First-principles data

FeRuBr6 (space group C2/m) / PBE+U / density: 3.70 g/cm3 / DOS at the Fermi level: 0.78 per eV per atom
La3HfBi5 (space group P63/mcm) / r2SCAN / average volume per atom: 31 Å^3/atom [observed: volume = 29.77 Å³/atom (293 K, diffraction)]
TiCrBeB (space group Pmmn) / r2SCAN / K_0: 155 GPa
Tl2Cu2SnS4 (space group Ibam), compare: mixture / LDA / LDA equilibrium volume: 21.00 Å^3/atom / LDA formation energy: -0.311 eV/atom [observed: volume = 22.58 Å³/atom (175 K, diffraction)]
half-Heusler LiMgP (space group F-43m) / HSEsol / average volume per atom: 18 Å^3/atom
Ta4B3C (space group Cmcm) / PBE / formation energy from the elements: -0.7 eV/atom
KLuTa2O7 (space group I-4m2) / HSE06 / calculated minimum direct band gap: 4.42 eV / density: 7.68 g/cm3 / ΔE vs. competing phases: 48 meV/atom
ε-VO(PO4) (space group Cc) / r2SCAN+U / density: 3.29 g/cm3 / ΔE vs. competing phases: -64 meV/atom
BaZrSe3 (space group Pnma) / r2SCAN+rVV10 / average volume per atom: 28 Å^3/atom
Li3MnFe3O8 (space group R-3m) / r2SCAN+U / average volume per atom: 10 Å^3/atom
HgOs2O6 (space group Fd-3m) / r2SCAN / density: 8.81 g/cm3 / ΔE vs. competing phases: 93 meV/atom / E_coh: 4.63 eV/atom / DOS at the Fermi level: 0.49 per eV per atom
Mn2Ni5Pd (space group I4/mmm) / r2SCAN+rVV10 / maximum on-site magnetic moment: 3.65 μB / μ_0M: 1.37 T / abs(P(E_F)): 32 % / FM stabilisation energy against the most favourable competing order: 117 meV per magnetic atom
CaMnO2Cl (space group Cmcm) / r2SCAN+U / density: 3.22 g/cm3
Li2MgSiSe4 (space group Pmn21) / DD-r2SCANH with spin-orbit coupling / lowest direct band-to-band transition energy minus band gap in DD-r2SCANH: 0.00 eV
ScZrBr4F2 (space group Cmmm) / r2SCAN+rVV10 / magnetic moment: 0.0 μB per atom
EuZnBi2 (space group I4/mmm) / r2SCAN+rVV10 / shear modulus μ: 21 GPa / Young modulus: 55 GPa
AgFeS2 (space group P-4m2) / r2SCAN+rVV10 / magnetic moment: 0.0 μB per atom
Na5Bi4Se9 (space group C2/m) / r2SCAN+rVV10 / average volume per atom: 26 Å^3/atom
NaMnF4 (space group C2/m), start: r²SCAN / G0W0@r2SCAN / G0W0 quasiparticle band gap (r2SCAN starting point): 5.30 eV / minimum spin-conserving direct band gap (r2SCAN+G0W0): 5.31 eV / spin splitting of the conduction band edge (r2SCAN+G0W0): 1.53 eV / valence band edge spin splitting (G0W0 on r2SCAN): 2.65 eV
K2ZnSnSe4 (space group I-42m) / r2SCAN+rVV10 / average volume per atom: 27 Å^3/atom
PbTh3O7 (space group P21/m) / r2SCAN / average volume per atom: 16 Å^3/atom
TlClO3 (space group R3m) / HSE06 / calculated minimum direct band gap: 5.55 eV / density: 4.97 g/cm3 / ΔE vs. competing phases: 202 meV/atom [observed: density = 5.5 g/cm³ (trigonal)]
Mg6RuO8 (space group Fm-3m) / r2SCAN / average volume per atom: 10 Å^3/atom
SbSI (space group I-4) / r2SCAN / magnetic moment: 0.0 μB per atom